Simulation summary

Crystal, Symmetry, Case, experiment, Method, Remark, Result
AlCl₃, C2/m, (001)-plane biaxial strain: -1%, -, PBE+D3(BJ), without LO-TO splitting, highest Γ-point phonon frequency 450 cm⁻¹
AuAsO₂, P4mm, -, -, DFT (r2SCAN), "doubtful: the average over energy may be far from the value at the Fermi level itself, and can even change the other way", DOS within ~0.2 eV of EF 0.179 states/eV per atom
Al₂SeS, -, "free-standing 2D crystal, +1% equibiaxial in-plane strain", -, DFT (r2SCAN), -, electron effective mass m* 0.50 m₀
Ge₅Sn₇, Pmm2, -, -, AM05, doubtful: it includes the strain energy of another functional's geometry, ΔHf 0.0 eV/atom
Ag2Bi, P6/mmm, -, -, MACE-MPA-0 (machine-learned potential), -, ΔHf 0.1 eV/atom
BaMn2As2, I4/mmm, at 20 GPa, "BaMn2As2 (ThCr2Si2 type, I4/mmm) at ambient pressure: ordered moment 3.9 μB (for Mn)", DFT-PBEsol, -, DOS within ~0.2 eV of EF 0.633 states/eV per atom; spin polarisation in the vicinity of the Fermi level -6.71 %; maximum site-projected spin moment 1.589 μ_B
α-GeSe, Pnma, -, -, DFT (LDA), -, electron effective mass m* 0.22 m₀
Sr₁₀Ge₃Si₃, F222, -, -, PET-OMAD-S (machine-learned potential), -, mean atomic volume 31 Å^3/atom
Mo₂FeB₂, P4/mbm, "ε = +2% along [100], all other strain components zero", -, DFT-PBE, -, net magnetic moment μ 0.4 μB/atom
Hf₂TiWN₄, P2/m, -, -, MACE-MPA-0 (machine-learned potential), -, ΔHf -1.4 eV/atom
LiGaC, P6₃/mmc, -, -, PBE+D3(BJ), -, mh* (harmonic average over directions) 0.331 m₀
Ir4GeSi3, Pm, -, -, MACE-MPA-0 (machine-learned potential), without LO-TO splitting, highest Γ-point phonon frequency 420 cm⁻¹
SnHgSeTe, Pmm2, -3% uniaxial strain along [001], -, MACE-MPA-0 (machine-learned potential), -, mean atomic volume 30 Å^3/atom
Ba₂Hf₂N₃H₃, P4̄m2, -, -, DFT-PBE, -, electron effective mass m* 0.39 m₀
δ2-MoN, -, (0001)-plane biaxial strain: +2%, -, DFT-PBEsol, -, strain perpendicular to the (0001) plane -1.138 %
In₅Ga₂PAs₆, R3m, -, -, GFN1-xTB (tight binding), -, mean atomic volume 26 Å^3/atom